revPBE run on ordered In₀.₅Al₀.₅N [R3̄m, #166] finished: average volume per atom = 10.9 Å³/atom
PET-OMat-S (machine-learned potential) run on Al1 Fe2 O6 Sc1 [R3, #146] finished: average volume per atom = 10.4 Å³/atom
LDA run on AgInAsCl [P3m1], -2% biaxial strain in the (0001) plane finished: average volume per atom = 25.9 Å³/atom
rigid-ion Morse (force field) run on ordered Mg₀.₅Zn₀.₅O [P3m1, #156], at 3 GPa finished: average volume per atom = 11.6 Å³/atom
Stillinger-Weber (force field) run on 10H-ZnS finished: average volume per atom = 19.7 Å³/atom; vs experiment: volume = 19.76 Å³/atom (10-layer polytype, diffraction)
PBEsol run on Al1 La2 O6 Sc1 [Fm3̄m, #225] finished: average volume per atom = 11.8 Å³/atom
PET-OMat-S (machine-learned potential) run on Al1 As1 Ga1 N1 [P3m1, #156], -0.75% uniaxial strain parallel to [0001] finished: average volume per atom = 16.5 Å³/atom
PET-MAD-S 1.6 (machine-learned potential) run on HfWO4 [P21], +1.5% biaxial strain in the (001) plane finished: average volume per atom = 11.1 Å³/atom